Computed values

InTaO3 (C2/m) / r2SCAN+rVV10 / formation energy from the elements: -2.4 eV atom⁻¹
olivine-type cadmium orthogermanate / DD-RSH-CAM with spin-orbit coupling / calculated VBM–CBM gap: 4.3 eV; vs experiment: optical gap 3.15 eV (taken as an indirect transition, at an unstated temperature, from photoelectrolysis spectra)
NbTe5 (Cmcm) / rev-vdW-DF2 / net magnetization: 0.0 Bohr magnetons per atom
Sr2ZnMoO6 (P21/c) / Boltzmann equation in r2SCAN / fraction of the phonon thermal conductivity carried by interband tunneling at 300 K (r2SCAN BTE): 26.28 % / ratio of maximum to minimum directional lattice thermal conductivity at 300 K from the Boltzmann transport equation with the r2SCAN functional: 1.10 / worst-direction phonon thermal conductivity k_ph at 300 K (Boltzmann transport, r2SCAN): 2.16 W/m·K / r2SCAN average phonon linewidth-to-frequency ratio at 300 K: 4.1 % / directionally averaged lattice contribution to the thermal conductivity at 300 K (DFT, r2SCAN): 2.29 W/m·K
Ti3PbN (021) surface (Cmcm) / r²SCAN / surface formation energy: 1.7 J/m2
Li4CrSbO6 (C2) / r2SCAN+U / net magnetization: 0.0 Bohr magnetons per atom
Ca3CdO4 (Pm-3m) / HSE / calculated smallest valence-to-conduction band separation at the same k-point: 3.46 eV
gold (Pm-3n) / r²SCAN / volume: 18 Å3/atom; vs experiment: Au (Fm-3m): volume 16.96 Å³/atom (diffraction)
In3S2 (R-3m), spin-orbit: if heavy / r²SCAN / ω_log: 9.0 meV / defect-free London length λ_L calculated with r2SCAN, including the spin-orbit correction if any: 83 nm / clean-limit coherence length (r2SCAN, with any SOC correction): 611 nm / relative width of the superconducting gap distribution on the Fermi surface in r2SCAN, with any spin-orbit coupling correction: 22 % / λ × mean-squared phonon energy from r2SCAN (SOC correction included, if any): 101 meV²
Y5SiS4 (I4/m) / anisotropic Eliashberg theory in r2SCAN / anisotropic Eliashberg T_c (r2SCAN, with any spin-orbit correction): 0.1 K
BaSrMgSb2 (Cmc21), temperature: 300, mass of: Sb, mass: 74.9 / Boltzmann equation in r2SCAN+rVV10, with Sb's mass set to 74.9 / off-diagonal share of the phonon thermal conductivity at 300 K from r2SCAN Boltzmann transport with one atomic species assigned a different mass: 4.38 % / 4-phonon to total scattering rate ratio τ_4ph⁻¹/τ_tot⁻¹ for heat-carrying modes with one element's mass rescaled (phonon BTE, r2SCAN, 300 K): 6.9 % / phonon mean free path at 50% cumulative lattice thermal conductivity at 300 K (BTE, r2SCAN, one element's mass changed): 25.5 nm / r2SCAN phonon thermal conductivity in the a direction at 300 K from Boltzmann transport theory with one element's mass artificially altered: 2.49 W/m·K / r2SCAN lattice thermal conductivity κ_lat in the b direction at 300 K from the Boltzmann transport equation with one element's mass altered: 1.45 W/m·K / c-axis lattice thermal conductivity at 300 K from the Boltzmann transport equation in r2SCAN with the atomic mass of one element altered: 1.80 W/m·K
y-yttrium disilicate / r²SCAN / ρ_calc: 4.06 g/cm3 / formation energy with respect to competing phases: 6 meV per atom / cohesion energy: 6.91 eV atom⁻¹; vs experiment: Y2Si2O7 (phase not stated): density 4.06 g/cm³
MgNi2O3(O2) (Cmcm) / r²SCAN / ρ_calc: 3.61 g/cm3 / formation energy with respect to competing phases: 231 meV per atom / cohesion energy: 4.35 eV atom⁻¹ / density of states at the Fermi level: 0.37 per eV per atom
zinc oxide (P63mc), temperature: 300 / Boltzmann equation in PET-MAD, on a structure that the potential relaxed and DFT didn't / ratio of coherences' conductivity κ_C to total lattice thermal conductivity at 300 K (Boltzmann equation, machine-learned force field): 0.24 % / proportion of heat-carrying phonon scattering due to 4-phonon interactions at 300 K (Peierls-Boltzmann equation, machine-learning force field): 14.9 % / phonon mean-free-path at a normalised accumulated thermal conductivity of 0.5 at 300 K (Peierls–Boltzmann equation, ML interatomic potential): 132.0 nm / a-axis lattice thermal conductivity at 300 K (BTE, machine-learned potential): 49.64 W/m·K / κ_L along b at 300 K (BTE, MLIP): 49.64 W/m·K / κ_L,c(300 K) from MLIP + phonon BTE: 63.14 W/m·K; vs experiment: ZnO (wurtzite, P63mc): thermal conductivity 60 W/(m K) (in the basal plane), thermal conductivity 69 W/(m K) (along c)
elpasolite Rb2KGaF6 (Fm-3m) / r²SCAN / calculated E_P at the smallest direct gap: 0.00 eV
SmZn2 (Imma) / r²SCAN / volume: 21 Å3/atom; vs experiment: volume 21.01 Å³/atom (diffraction)